4H-CdI2 (P63mc): theory against experiment

Lattice constant a. Calculations give 4.244 Å with PBE+D3(BJ), 4.311 Å with rVV10 and 4.257 Å with r2SCAN+D3(BJ). In the lab it is 4.24 Å (Cd(OH)Cl type (C27)) and 4.248 Å.

Direct gap. Calculations give 2.17 eV with PBE+D3+SOC, 2.74 eV with r2SCAN, 3.43 eV with GW (G0W0@PBEsol), 3.14 eV with HSE06@PBE, 2.15 eV with PBEsol, 2.64 eV with MS2, 3.28 eV with HSE06, 3.27 eV with HSE06+D3, 2.32 eV with PBEsol+D3, 2.15 eV with LDA, 2.31 eV with PBE+D4, 2.29 eV with PBEsol+D3(BJ), 2.79 eV with r2SCAN+D3(BJ) and 3.36 eV with HSEsol. Experiment gives 3.8 eV (smallest direct gap, at an unstated temperature, by optical reflectivity, on a single crystal).